- BiSn₃Ta₁₂ (Pmmm, no. 47): DFT-r2SCAN heat of formation 0.0 eV atom⁻¹
- DyNa₃S₆Y₂ (C2/m, no. 12): DFT-r2SCAN heat of formation -2.1 eV atom⁻¹
- Np₂Rb₃S₆Tl (C2/m, no. 12): r²SCAN+rVV10 heat of formation -1.6 eV atom⁻¹
- Cl₅FNbRb₂ (I4mm, no. 107): r²SCAN+rVV10 heat of formation -2.2 eV atom⁻¹
- AsF₆FeK (C2, no. 5): r²SCAN+U heat of formation -2.5 eV atom⁻¹
- Pt₂Zn₂Zr (I4/mmm, no. 139): DFT-r2SCAN heat of formation -0.7 eV atom⁻¹
- Al₃GePt₄Sr₂ (P4̄m2, no. 115): DFT-r2SCAN heat of formation -1.0 eV atom⁻¹
- MgFeRh2C (P4/mmm): DFT-r2SCAN heat of formation -0.2 eV atom⁻¹
- T-O₄TaY: DFT-r2SCAN heat of formation -3.5 eV atom⁻¹ [experimental value: O4TaY (M' monoclinic, P2/c): formation enthalpy -2067 kJ/mol, or -3.571 eV/atom (powder, 298 K, oxide melt solution calorimetry with literature oxide enthalpies)]
- RhSnTb (P6̄2m, no. 189): DFT-r2SCAN heat of formation -1.0 eV atom⁻¹
- AlMg₃Sr₂ (R3̄m, no. 166): DFT-r2SCAN heat of formation -0.1 eV atom⁻¹
- Ge₃IrY₃ (C2/m, no. 12): DFT-r2SCAN heat of formation -1.0 eV atom⁻¹